First-principles data

Calculations on orthorhombic PaMnH$_5$ [#71] with hybrid DFT (HSE06) yield a calculated bandgap energy of 0.35 eV. With hybrid DFT (HSE06), we obtain for triclinic Li$_3$PbMnO$_6$ [#1] a calculated bandgap energy of 1.38 eV. Calculations on trigonal SrFePtO$_6$ [#149] with hybrid DFT (HSE06) yield a calculated bandgap energy of 0.79 eV. With GW (G0W0@HSE06), we obtain for triclinic BiCuS [#1] a calculated bandgap energy of 0.18 eV. With GW (G0W0@r2SCAN), we obtain for Cu2B2SeS3 [C2] a calculated bandgap energy of 2.70 eV. Calculations on NaCl-type LuN (at the r2SCAN geometry) with G0W0@r2SCAN yield a calculated bandgap energy of 0.91 eV. In experiments on it, the band gap is 1.6 eV (rock-salt). With GW (G0W0@r2SCAN), we obtain for monoclinic AuBS$_2$ [#15] a calculated bandgap energy of 2.77 eV. Calculations on monoclinic GeNbSe$_4$ [#4] with hybrid DFT (HSE06) yield a calculated bandgap energy of 1.28 eV. With DFT (r2SCAN), we obtain for monoclinic Ba$_6$Ag$_2$O [#7] a calculated bandgap energy of 0.00 eV. Calculations on orthorhombic CsLiAmO$_3$ [#63] with hybrid DFT (HSE06) yield a calculated bandgap energy of 1.30 eV. With GW (G0W0@HSE06), we obtain for tetragonal CuHg$_2$GaS$_4$ [#82] a calculated bandgap energy of 1.20 eV. With G0W0@r2SCAN, plus r2SCAN's shift by spin-orbit coupling, we obtain for LaCuOTe [P4/nmm] (on the r2SCAN structure) a calculated bandgap energy of 2.25 eV. Experimentally, LaCuOTe (P4/nmm) has a band gap of 2.4 eV (powder, optical measurement). Calculations on cubic Cd$_3$ZnO$_4$ [#215] with GW (G0W0@HSE06) yield a calculated bandgap energy of 1.95 eV. In experiments on Cd3ZnO4 (alloy, Fm-3m), the optical gap is 2.8 eV. With hybrid DFT (HSE06), we obtain for a random solid solution of (Mg$_x$Mn$_{1-x}$)$_2$Si (x = 0.619) [#225] a calculated bandgap energy of 0.56 eV. With G0W0@r2SCAN, we obtain for monoclinic Ba$_2$V$_4$Te$_3$O$_{18}$ [#15] (at the r2SCAN geometry) a calculated bandgap energy of 4.72 eV. Calculations on monoclinic Li$_3$Ce$_2$MnSe$_6$ [#12] with hybrid DFT (HSE06) yield a calculated bandgap energy of 1.22 eV. With G0W0@r2SCAN, we obtain for chalcopyrite CuGaSe$_2$ (at the r2SCAN geometry) a calculated bandgap energy of 1.34 eV. As measured, it has a band gap of 1.68 eV (bulk). With hybrid DFT (HSE06), we obtain for trigonal Mn$_2$AlO$_6$ [#162] a calculated bandgap energy of 0.51 eV. Calculations on Ba2V2Te2O11 [P21/m] (on the r2SCAN structure) with G0W0@PBE yield a calculated bandgap energy of 5.16 eV. Calculations on rhombohedral Hg$_3$FeO$_2$F$_6$ [#166] with hybrid DFT (HSE06) yield a calculated bandgap energy of 0.90 eV. With hybrid DFT (HSE06), we obtain for monoclinic K$_3$NaV$_2$Cl$_9$ [#12] a calculated bandgap energy of 0.54 eV. With hybrid DFT (HSE06), we obtain for monoclinic Sr$_3$Ce$_2$PaN$_6$ [#12] a calculated bandgap energy of 0.48 eV. Calculations on BaSc3(BO3)4 [R32] with hybrid DFT (HSE06) yield a calculated bandgap energy of 0.27 eV. With GW (G0W0@r2SCAN), we obtain for monoclinic Ag$_2$SeO$_3$ [#14] a calculated bandgap energy of 3.85 eV. In experiments on Ag2SeO3 (P21/c), the band gap is 3.72 eV (powder, diffuse reflectance).